{"formula": "ordered Na0.6K0.4F", "sg": "R-3m, no. 166", "xc": "PBEsol", "lattice constant a [angstrom]": 3.449, "c [angstrom]": 42.86}
{"formula": "MoTaTi2Se8", "sg": "Pmm2, no. 25", "xc": "rev-vdW-DF2", "lattice constant a [angstrom]": 3.426, "b lattice parameter [angstrom]": 12.71, "c [angstrom]": 5.943}
{"formula": "WGe", "sg": "P213, no. 198", "case": "P replacing Ge, doped with 12.5% phosphorus", "xc": "r²SCAN", "lattice constant a [angstrom]": 4.954, "⟨dNN⟩ (dopant site, 13-fold coordination) [angstrom]": 2.825, "volumetric strain based on volume per atom [%]": -0.979}
{"formula": "ScGe2NbO8", "sg": "I-4, no. 82", "xc": "PBEsol", "lattice constant a [angstrom]": 4.791, "c [angstrom]": 10.41}
{"formula": "diamond-cubic Ge", "sg": "Fd-3m, no. 227", "xc": "r²SCAN", "lattice constant a [angstrom]": 5.675, "mass density [g/cm^3]": 5.280, "average distance from each atom to its closest neighbor [angstrom]": 2.457, "average distance d_avg from Ge to the 4 nearest atoms [angstrom]": 2.457, "lab value": "a = 5.65 Å (single crystal, 300 K), density = 5.35 g/cm³ (diamond, 293 K)"}
{"formula": "ordered Ga0.75Al0.25P0.75As0.25", "sg": "R3m, no. 160", "xc": "PBEsol", "lattice constant a [angstrom]": 3.888, "c [angstrom]": 38.11}
{"formula": "ScSbO4", "sg": "I-4", "case": "F substituting for O, 6.25% F", "xc": "PBEsol", "lattice constant a [angstrom]": 6.047, "c [angstrom]": 8.802, "⟨dNN⟩ (dopant site, 2-fold coordination) [angstrom]": 2.157, "volumetric strain based on volume per atom [%]": 1.140}
{"formula": "wolframite-type TaInO4", "xc": "PBEsol", "lattice constant a [angstrom]": 4.841, "b lattice parameter [angstrom]": 5.808, "c [angstrom]": 5.169, "lab value": "a = 4.832 Å (powder XRD, on the paper's own axes)"}
{"formula": "C", "sg": "R-3m, no. 166", "xc": "rev-vdW-DF2", "lattice constant a [angstrom]": 2.466, "c [angstrom]": 20.35}
{"formula": "WSTe", "sg": "P-6m2, no. 187", "case": "As replacing S, site fraction 1/8", "xc": "rev-vdW-DF2", "lattice constant a [angstrom]": 3.348, "c [angstrom]": 13.20, "⟨dNN⟩ (dopant site, 3-fold coordination) [angstrom]": 2.579, "volumetric strain based on volume per atom [%]": -0.217}
{"formula": "WMo3O12", "sg": "Amm2", "xc": "r2SCAN+rVV10", "lattice constant a [angstrom]": 7.480, "b lattice parameter [angstrom]": 3.754, "c [angstrom]": 13.93, "mass density [g/cm^3]": 5.637, "average distance from each atom to its closest neighbor [angstrom]": 1.797, "average spacing between neighboring layers [angstrom]": 6.963}
{"formula": "Al2NbTi3C2", "sg": "P3m1, no. 156", "xc": "PBE", "lattice constant a [angstrom]": 3.071, "c [angstrom]": 13.84}
{"formula": "Hf3TiC2N2", "sg": "P4mm", "case": "F substituting for N (next to 2 Hf and 4 Ti), 1 in 8", "xc": "PBE", "lattice constant a [angstrom]": 3.236, "c [angstrom]": 9.060, "⟨dNN⟩ (dopant site, 6-fold coordination) [angstrom]": 2.465, "volumetric strain based on volume per atom [%]": 1.259}
{"formula": "Ti2ZrO", "sg": "Cmmm, no. 65", "case": "W replacing Zr (14-fold site), doped with 12.5% tungsten", "xc": "PBE", "lattice constant a [angstrom]": 4.939, "b lattice parameter [angstrom]": 8.059, "c [angstrom]": 5.968, "⟨dNN⟩ (dopant site, 14-fold coordination) [angstrom]": 3.067, "volumetric strain based on volume per atom [%]": -2.174}
{"formula": "Pb3SSeTe", "sg": "P3m1, no. 156", "case": "Au replacing Pb (next to 3 S and 3 Se), site fraction 1/12", "xc": "LDA", "lattice constant a [angstrom]": 4.244, "c [angstrom]": 10.61, "⟨dNN⟩ (dopant site, 6-fold coordination) [angstrom]": 2.854, "volumetric strain based on volume per atom [%]": -1.655}
{"formula": "ordered Ta0.5Nb1.5VN3", "sg": "P3m1, no. 156", "xc": "r²SCAN", "lattice constant a [angstrom]": 2.891, "c [angstrom]": 16.80}
{"formula": "Zn3Pt3Ge2", "sg": "Pm, no. 6", "xc": "PBEsol", "lattice constant a [angstrom]": 5.446, "b lattice parameter [angstrom]": 3.935, "c [angstrom]": 5.832}
{"formula": "Na2Li2Ba3SrH12", "sg": "P-4m2", "case": "Hg substituting for Li, 1 in 4", "xc": "PBE", "lattice constant a [angstrom]": 5.852, "c [angstrom]": 8.310, "⟨dNN⟩ (dopant site, 6-fold coordination) [angstrom]": 2.007, "volumetric strain based on volume per atom [%]": 3.842}
{"formula": "CuS", "sg": "P42/mmc, no. 131", "xc": "PBEsol", "lattice constant a [angstrom]": 3.431, "c [angstrom]": 5.937}
{"formula": "Al2MnTe4", "sg": "I-42m, no. 121", "xc": "PBE", "lattice constant a [angstrom]": 5.986, "c [angstrom]": 12.57}
{"formula": "ZnGaInO4", "sg": "R3m, no. 160", "case": "N replacing O (next to 3 In and 1 Zn), doped with 6.25% nitrogen", "xc": "PBEsol", "lattice constant a [angstrom]": 3.317, "c [angstrom]": 25.89, "⟨dNN⟩ (dopant site, 4-fold coordination) [angstrom]": 2.128, "volumetric strain based on volume per atom [%]": 0.320}
{"formula": "Ni3CoSi8", "sg": "Cmmm, no. 65", "xc": "PBE", "lattice constant a [angstrom]": 7.654, "b lattice parameter [angstrom]": 10.80, "c [angstrom]": 3.825}
{"formula": "In2Sc5N7", "sg": "R-3m, no. 166", "xc": "PBE", "lattice constant a [angstrom]": 3.241, "c [angstrom]": 54.97}
{"formula": "Ti2Te2P", "case": "sheet", "xc": "PBEsol", "lattice constant a [angstrom]": 3.580, "b lattice parameter [angstrom]": 6.203, "average distance from each atom to its closest neighbor [angstrom]": 2.572, "distance between the outermost atomic planes [angstrom]": 6.279, "average distance d_avg from Ti to the 6 nearest atoms [angstrom]": 2.604}